Relaxed structures from a DFT study of Rh on Zr's site in Pb2ZrTiO6 (R3m)

They can include metastable forms and reference structures, such as a clean host or a free molecule. Learned potentials proposed many of the starting structures, and made any amorphous part.

A periodic cell (O36Pb12RhTi6Zr5, charge -3, net moment 2 μB), relaxed in DD-RSH-CAM with forces of up to 0.11 eV/Å left:
60
Lattice="5.7339 -6.621 -4.7477 -2.867 8.2762 -4.7477 5.7339 6.621 4.7477" pbc="T T T"
O 4.043 2.466 -7.484
Pb 3.079 4.87 -7.125
Ti 2.876 1.693 -6.211
O 5.678 -1.607 -5.316
O 4.313 0.892 -5.294
O 2.811 3.321 -5.275
O 1.426 5.768 -5.324
O 4.307 5.794 -5.285
O 7.183 5.855 -5.291
Pb 0.009 3.327 -4.727
Pb 5.725 3.324 -4.676
Pb 2.728 8.398 -4.653
Zr 8.622 5.027 -3.86
Zr 5.716 -0.01 -3.845
Zr 2.842 4.994 -3.838
O 4.196 -0.866 -2.89
O 7.208 -0.868 -2.85
O 5.783 1.774 -2.919
O 1.3 4.146 -2.893
O 4.382 4.099 -2.909
O 7.083 4.137 -2.92
O 8.651 6.734 -2.861
O 4.209 9.093 -2.898
O 2.92 6.699 -2.842
O 7.171 9.03 -2.845
O 1.596 8.92 -2.739
Pb 8.67 1.62 -2.393
Pb 5.701 6.714 -2.374
Pb 0.024 6.959 -2.403
Pb 2.662 11.498 -2.388
Pb 2.864 1.655 -2.184
Ti 2.863 -1.737 -1.512
Ti 8.599 -1.652 -1.457
Ti -0.035 3.416 -1.506
Ti 5.787 3.353 -1.511
Ti 2.838 8.29 -1.458
O 2.792 -0.141 -0.643
O 8.573 0.068 -0.594
O 4.45 2.508 -0.648
O 10.019 2.506 -0.597
O 1.321 2.591 -0.646
O 7.205 2.555 -0.6
O 5.729 4.996 -0.596
O 7.162 7.432 -0.575
O 4.349 7.481 -0.6
O 2.835 9.939 -0.562
O 4.298 12.334 -0.607
O 1.465 7.421 -0.528
Pb 8.58 4.972 0.032
Pb 0.182 0.144 0.08
Pb 2.857 4.854 0.111
Rh 2.87 1.691 0.825
Zr 8.605 1.657 0.864
Zr 5.745 6.639 0.88
O 8.619 3.421 1.819
O 7.218 5.695 1.831
O 5.712 8.396 1.833
O 4.359 10.705 1.844
O 4.189 5.856 1.876
O 2.915 3.593 2.014

A periodic cell (O36Pb12RhTi6Zr5, charge -4, net moment 1 μB), relaxed in DD-RSH-CAM with forces of up to 0.12 eV/Å left:
60
Lattice="5.7339 -6.621 -4.7477 -2.867 8.2762 -4.7477 5.7339 6.621 4.7477" pbc="T T T"
O 3.608 2.792 -7.603
Ti 2.801 1.744 -6.248
O 1.461 5.777 -5.398
O 5.687 -1.714 -5.292
O 4.252 0.802 -5.318
O 4.33 5.688 -5.334
O 7.135 5.743 -5.287
O 2.746 3.221 -5.17
Pb 2.962 -1.469 -4.786
Pb 5.667 3.423 -4.836
Zr 5.849 0.05 -3.913
Zr 2.84 5.025 -3.868
Zr 8.59 5.054 -3.894
O 4.285 -0.881 -2.988
O 5.747 1.746 -2.895
O 1.262 4.118 -2.924
O 4.309 4.122 -2.878
O 8.723 6.72 -2.857
O 2.732 6.753 -2.894
O 4.31 8.963 -2.85
O 1.863 9.283 -2.877
O 7.196 -0.942 -2.815
O 7.106 4.143 -2.84
Rh -0.135 9.443 -2.774
O 6.981 8.891 -2.738
Pb 5.765 -3.093 -2.474
Pb 8.845 1.58 -2.455
Pb -0.101 6.839 -2.48
Pb 5.73 6.906 -2.51
Pb 2.982 1.634 -2.325
Ti 2.814 -1.764 -1.559
Ti -0.026 3.433 -1.591
Ti 5.862 3.358 -1.564
Ti 8.612 -1.629 -1.526
Ti 2.894 8.272 -1.518
O 1.37 2.511 -0.76
O 2.946 -0.109 -0.743
O 4.38 2.5 -0.71
O 8.594 -0.021 -0.583
O 10.103 2.357 -0.597
O 7.148 2.477 -0.565
O 7.135 7.34 -0.591
O 1.437 7.479 -0.591
O 4.33 7.458 -0.619
O 2.894 9.91 -0.551
O 5.655 4.877 -0.507
O 4.394 12.373 -0.519
Pb 0.36 0.431 -0.157
Pb 5.344 0.236 -0.113
Pb 2.957 4.339 -0.089
Pb 5.716 9.89 -0.035
Zr 8.567 1.638 0.839
Zr 5.719 6.529 0.823
O 8.682 3.387 1.817
O 7.27 5.71 1.826
O 5.632 8.329 1.769
O 3.059 3.476 1.933
O 4.3 10.631 1.876
O 4.207 5.845 1.952
Pb 5.446 3.157 2.255

A periodic cell (O36Pb12RhTi6Zr5, charge -5), relaxed in DD-RSH-CAM with forces of up to 0.13 eV/Å left:
60
Lattice="5.7339 -6.621 -4.7477 -2.867 8.2762 -4.7477 5.7339 6.621 4.7477" pbc="T T T"
O 3.372 2.926 -7.658
Ti 2.83 1.763 -6.311
O 1.484 5.775 -5.384
O 4.231 0.688 -5.267
O 4.354 5.678 -5.316
O 7.138 5.762 -5.272
O 5.734 -1.795 -5.208
O 2.731 3.175 -5.125
Pb 3.007 -1.395 -4.851
Pb 5.651 3.425 -4.944
Pb 0.102 3.211 -4.822
Zr 5.872 0.067 -3.918
Zr 2.839 5.037 -3.862
Zr 8.627 5.008 -3.921
O 4.317 -0.901 -2.976
O 5.757 1.766 -2.883
O 1.298 4.095 -2.911
O 4.289 4.109 -2.869
O 8.7 6.739 -2.874
O 2.816 6.772 -2.869
O 4.14 9.151 -2.89
O 7.208 -0.89 -2.787
O 7.111 4.231 -2.791
O 1.636 9.212 -2.818
Rh -0.401 9.437 -2.796
O 6.827 8.858 -2.58
Pb 5.731 -2.99 -2.542
Pb 5.827 6.759 -2.465
Pb -0.215 6.874 -2.538
Pb 2.571 11.31 -2.523
Pb 8.898 1.54 -2.433
Pb 3.021 1.701 -2.377
Ti 2.838 -1.79 -1.595
Ti 5.896 3.348 -1.59
Ti -0.013 3.426 -1.585
Ti 8.623 -1.641 -1.496
Ti 2.887 8.234 -1.532
O 2.983 -0.121 -0.81
O 1.417 2.495 -0.794
O 4.406 2.51 -0.686
O 10.133 2.319 -0.606
O 7.164 2.514 -0.57
O 7.186 7.251 -0.578
O 1.463 7.507 -0.563
O 4.355 7.517 -0.639
O 2.835 9.953 -0.562
O 8.586 -0.016 -0.534
O 5.611 4.898 -0.522
O 4.403 12.398 -0.523
Pb 0.555 0.392 -0.207
Pb 5.287 0.274 -0.071
Pb 2.98 4.354 -0.095
Zr 5.75 6.498 0.838
Zr 8.561 1.614 0.857
O 5.695 8.321 1.741
O 8.761 3.362 1.84
O 7.285 5.664 1.816
O 3.059 3.54 1.945
O 4.299 10.611 1.903
O 4.219 5.907 1.982

A periodic cell (O36Pb12RhTi6Zr5, charge -4, atomic moments summing to 0.9 μB), relaxed in r2SCAN with forces of up to 0.11 eV/Å left:
60
Lattice="5.7339 -6.621 -4.7477 -2.867 8.2762 -4.7477 5.7339 6.621 4.7477" pbc="T T T"
O 3.489 2.804 -7.748
O 3.012 0.133 -7.618
Ti 2.818 1.727 -6.29
O 1.494 5.785 -5.37
O 4.266 0.747 -5.281
O 4.361 5.644 -5.314
O 7.16 5.76 -5.277
O 5.685 -1.739 -5.233
O 2.737 3.21 -5.161
Pb 5.698 3.404 -4.966
Pb 2.975 -1.448 -4.873
Zr 5.843 0.051 -3.912
Zr 2.868 5.02 -3.878
Zr 8.608 5.046 -3.909
O 4.283 -0.87 -2.925
O 1.26 4.149 -2.913
O 2.777 6.769 -2.88
O 1.708 9.267 -2.854
O 7.205 -0.972 -2.811
O 5.792 1.743 -2.838
O 4.289 4.106 -2.799
O 4.193 9.098 -2.837
Rh -0.308 9.576 -2.842
O 7.115 4.249 -2.744
Pb 5.706 -3.053 -2.556
O 6.881 8.86 -2.601
Pb 8.833 1.643 -2.494
Pb 5.768 6.766 -2.519
Pb -0.058 6.894 -2.528
Pb 2.992 1.654 -2.352
Ti 2.839 -1.75 -1.567
Ti 5.857 3.347 -1.58
Ti -0.001 3.42 -1.608
Ti 8.615 -1.629 -1.515
Ti 2.908 8.279 -1.533
O 1.404 2.476 -0.762
O 2.929 -0.095 -0.683
O 4.386 2.474 -0.653
O 10.123 2.292 -0.575
O 7.205 7.235 -0.572
O 1.421 7.495 -0.59
O 4.371 7.494 -0.612
O 8.572 -0.042 -0.513
O 7.179 2.506 -0.534
O 5.588 4.881 -0.46
O 2.849 9.921 -0.509
O 4.419 12.332 -0.499
Pb 0.311 0.36 -0.342
Pb 5.339 0.257 -0.13
Pb 2.979 4.38 -0.131
Pb 5.764 9.904 -0.135
Zr 8.571 1.623 0.848
Zr 5.732 6.531 0.833
O 8.762 3.376 1.84
O 5.671 8.348 1.775
O 3.123 3.435 1.914
O 7.259 5.683 1.871
O 4.264 10.604 1.931
O 4.198 5.876 1.98
Pb 5.506 3.128 2.168

A periodic cell (O36Pb12RhTi6Zr5, charge -4, atomic moments summing to 0.9 μB), relaxed in r2SCAN with forces of up to 0.11 eV/Å left:
60
Lattice="5.7339 -6.621 -4.7477 -2.867 8.2762 -4.7477 5.7339 6.621 4.7477" pbc="T T T"
O 3.056 0.16 -7.65
O 3.532 2.819 -7.742
Ti 2.825 1.722 -6.297
O 1.482 5.771 -5.368
O 4.271 0.764 -5.284
O 4.368 5.647 -5.309
O 7.17 5.761 -5.294
O 5.672 -1.732 -5.239
O 2.784 3.226 -5.185
Pb 5.687 3.393 -4.984
Pb 2.96 -1.458 -4.857
Zr 5.827 0.047 -3.906
Zr 2.869 5.013 -3.87
Zr 8.592 5.046 -3.901
O 4.259 -0.849 -2.907
O 1.261 4.147 -2.921
O 2.731 6.771 -2.888
O 1.785 9.305 -2.858
Rh -0.24 9.543 -2.852
O 7.207 -0.98 -2.824
O 5.798 1.733 -2.837
O 4.283 4.124 -2.761
O 4.254 9.031 -2.833
O 7.134 4.248 -2.713
O 6.931 8.86 -2.676
Pb 5.732 -3.109 -2.535
Pb 8.789 1.635 -2.496
Pb -0.036 6.841 -2.52
Pb 5.713 6.831 -2.537
Pb 2.969 1.631 -2.343
Ti 2.851 -1.738 -1.555
Ti -0.01 3.4 -1.6
Ti 5.827 3.362 -1.578
Ti 8.604 -1.629 -1.518
Ti 2.89 8.291 -1.526
O 1.398 2.479 -0.76
O 2.907 -0.09 -0.659
O 4.37 2.458 -0.659
O 10.11 2.305 -0.587
O 7.197 7.26 -0.597
O 1.43 7.482 -0.575
O 4.358 7.477 -0.616
O 8.565 -0.043 -0.531
O 7.159 2.479 -0.533
O 2.867 9.91 -0.488
O 4.416 12.311 -0.516
O 5.604 4.866 -0.432
Pb 0.283 0.32 -0.286
Pb 5.372 0.274 -0.139
Pb 2.957 4.377 -0.121
Pb 5.724 9.931 -0.113
Zr 8.569 1.645 0.831
Zr 5.726 6.546 0.826
O 8.753 3.388 1.828
O 5.662 8.358 1.779
O 3.106 3.411 1.918
O 7.257 5.711 1.872
O 4.275 10.621 1.915
O 4.196 5.859 1.964
Pb 5.511 3.198 2.176
